How well do first-principles methods describe quadruple perovskite DyCu3Fe4O12?

Volume. Calculations give 9.97 Å³/atom with r2SCAN+U. Measurements give 9.78 Å³/atom (300 K, diffraction).